[r2SCAN+D4] wurtzite aluminum antimonide, under biaxial strain of -0.5% in the (11-20) plane: cell volume per atom = 29.0 Å^3/atom [expt.: unstrained AlSb (F-43m): volume = 28.86 Å³/atom (diffraction)]
[CHGNet 0.3.0 (machine-learned potential)] monoclinic strontium dialuminate (SrAl4O7) in C2/c, -2.4% axial strain in the [100] direction: cell volume per atom = 13.3 Å^3/atom [expt.: unstrained SrAl4O7 (C2/c): volume = 13.03 Å³/atom (diffraction)]
[GGA-PBEsol] tetragonal ordered AlP0.5Sb0.5 in P-4m2: cell volume per atom = 24.6 Å^3/atom
[GGA-PBE] AgScSe2 in R-3m: cell volume per atom = 22.3 Å^3/atom
[GGA-PBE] rhombohedral Sn3Si4Ge7 in R3m, under biaxial strain of -0.8% in the (0001) plane: cell volume per atom = 24.9 Å^3/atom
[GGA-PBEsol] rhombohedral MgNi3O4 in R-3m, at 1.5 GPa: cell volume per atom = 8.8 Å^3/atom
[GGA-PBE] hexagonal Ti2Mo2C3Si in P6_3/mmc, under biaxial strain of -0.8% in the (0001) plane: cell volume per atom = 11.6 Å^3/atom
[MACE-MPA-0 (machine-learned potential)] cubic LaGe3 in Pm-3m: cell volume per atom = 22.0 Å^3/atom
[GGA-PBE] IrCoCu2Al4 in Cmm2, +0.75% uniaxial strain along [010]: cell volume per atom = 13.2 Å^3/atom
[rigid-ion Morse (force field)] trigonal ordered Mg0.5Zn0.5O in P3m1, under biaxial strain of -1.5% in the (0001) plane: cell volume per atom = 11.7 Å^3/atom
[r²SCAN] cubic HfNb2 in Fd-3m: cell volume per atom = 19.7 Å^3/atom
[PET-OMat-S (machine-learned potential)] HfWN2 in P3m1: cell volume per atom = 13.5 Å^3/atom
[PBE+D3(BJ)] CuAlAsCl in R3m: cell volume per atom = 17.3 Å^3/atom
[PET-OMat-S (machine-learned potential)] hexagonal K5AgS3 in P-62m, under biaxial strain of +0.5% in the (0001) plane: cell volume per atom = 34.2 Å^3/atom
[PET-MAD-S 1.6 (machine-learned potential)] rhombohedral ordered Ga0.5Al0.5N in R3m, under biaxial strain of +1% in the (0001) plane: cell volume per atom = 11.1 Å^3/atom
[GGA-PBEsol] A15 Nb3Pt, under biaxial strain of +3% in the (111) plane: cell volume per atom = 17.3 Å^3/atom [expt.: unstrained Nb3Pt (Pm-3n): volume = 17.16 Å³/atom (diffraction)]